MgAl₂Se₄ (I-4, tetragonal) by HSEsol → theoretical band gap 3.7 eV
Li₁₄Si₃O₁₃ (P-1, triclinic) by DFT (r2SCAN) → theoretical band gap 5.6 eV
Zr₄Pd₃Sn₄ (P-43m, cubic) by hybrid DFT (HSE06) → theoretical band gap 0.0 eV
Ta₂Os₂Si (P-3m1, trigonal) by DFT (r2SCAN) → theoretical band gap 0.0 eV
LiPdRhI₆ (Fdd2, orthorhombic) by hybrid DFT (HSE06) → theoretical band gap 1.2 eV
SrMgSi (P4/nmm, tetragonal) by hybrid DFT (HSE06) → theoretical band gap 0.0 eV
Ba₂Cr₃NiAs₄ (P-1, triclinic) by DFT (r2SCAN) → theoretical band gap 0.0 eV
KSnAs (P6₃mc, hexagonal) by hybrid DFT (HSE06) → theoretical band gap 0.8 eV [observed: optical gap = 0.65 eV (from a Tauc plot for an indirect gap, at an unstated temperature, by diffuse reflectance)]
CsAgRu₂O₆ (P-31m, trigonal) by r²SCAN+rVV10 → theoretical band gap 0.7 eV
Ni3MnO4 (Pm-3m) by r²SCAN+U → theoretical band gap 1.6 eV
B₂P₃ (Cm, monoclinic) by r²SCAN+rVV10 → theoretical band gap 0.6 eV
K4Na4O(O2)3 (P-6m2) by DFT (r2SCAN) → theoretical band gap 2.3 eV
YMgSi (P-62m) by DFT (r2SCAN) → theoretical band gap 0.0 eV
RbPaSe₃ (Pm-3m, cubic) by DFT-PBEsol → theoretical band gap 0.9 eV
TlCu₄S₃ (P4/mmm, tetragonal) by HSEsol → theoretical band gap 0.0 eV
Rb₂TiTeS₂ (Cmcm, orthorhombic) by DD-r²SCANH with spin-orbit coupling → theoretical band gap 2.1 eV
Ca₃PbHgO₆ (R-3c, rhombohedral) by hybrid DFT (HSE06) → theoretical band gap 2.5 eV
KLi₂Sb (Fm-3m, cubic) by DFT-PBE → theoretical band gap 1.5 eV
CsSrTaO4 (Cmcm) by hybrid DFT (HSE06) → theoretical band gap 4.2 eV
YV2B6 (Immm) by DFT-PBE → theoretical band gap 0.0 eV
Zn3FeTe4 (P-4m2) by hybrid DFT (HSE06) → theoretical band gap 2.2 eV
2H-germanium diiodide by hybrid DFT (HSE06) → theoretical band gap 2.6 eV [observed: band gap = 2.59 eV (optical measurement)]
RbLu₂NbO₆ (C2/m, monoclinic) by hybrid DFT (HSE06) → theoretical band gap 5.2 eV
Bi₂Ge₂Te₅ (P3m1, trigonal) by hybrid DFT (HSE06) → theoretical band gap 0.5 eV